First-principles data

1. SnVSe$_2$S$_2$ (P2/m, no. 10), m/n superlattice, m = 2, n = 2: PBE+D3(BJ) mean atomic volume 21 Å³ per atom
2. MoSTe (R3m): PBE+D3(BJ) mean atomic volume 20 Å³ per atom
3. NiCoSi$_4$ (P4/nmm, no. 129), m/n superlattice, m = 2, n = 2: GFN1-xTB (tight binding) mean atomic volume 14 Å³ per atom
4. Ga2ScAlAs4 (Pc), 2 + 2 superlattice: DFT-PBE mean atomic volume 25 Å³ per atom
5. CdZnAgAuMg$_2$ (P$\bar{6}$m2, no. 187), m/n superlattice, m = 1, n = 1: DFT-PBE mean atomic volume 19 Å³ per atom
6. ordered Ga0.5Al0.25In0.25Sb (Pmm2), 3/3 superlattice: DFT-PBE mean atomic volume 32 Å³ per atom
7. TaYSi$_2$ (Pmc2$_1$, no. 26): DFT-PBE mean atomic volume 18 Å³ per atom
8. Nb$_2$TiHfC$_2$N$_2$ (P3m1, no. 156), m/n superlattice, m = 2, n = 2: DFT (r2SCAN) mean atomic volume 11 Å³ per atom
9. Zr$_2$CS MAX phase: DFT (r2SCAN) mean atomic volume 16 Å³ per atom; vs lab value: volume 15.12 Å³/atom (diffraction)
10. rocksalt BaTe: CHGNet 0.3.0 (machine-learned potential) mean atomic volume 46 Å³ per atom; vs lab value: volume 42.62 Å³/atom (diffraction)
11. WMoB$_8$ (Pmmm, no. 47), m/n superlattice, m = 1, n = 1: DFT-PBEsol mean atomic volume 8 Å³ per atom
12. InGaSbBi (P3m1, no. 156), m/n superlattice, m = 3, n = 3: PET-MAD-S 1.6 (machine-learned potential) mean atomic volume 34 Å³ per atom
13. SnNiCuAg (Pm, no. 6): DFT-PBE mean atomic volume 16 Å³ per atom
14. wurtzite InSb (P63mc): SevenNet-0 (machine-learned potential) mean atomic volume 37 Å³ per atom; vs lab value: InSb (F-43m): volume 33.98 Å³/atom (diffraction)
15. NiCoIr$_2$Ru$_4$ (P4/mmm, no. 123), m/n superlattice, m = 1, n = 1: MACE-MPA-0 (machine-learned potential) mean atomic volume 13 Å³ per atom
16. In$_2$PAs (P$\bar{4}$m2, no. 115): BLYP mean atomic volume 30 Å³ per atom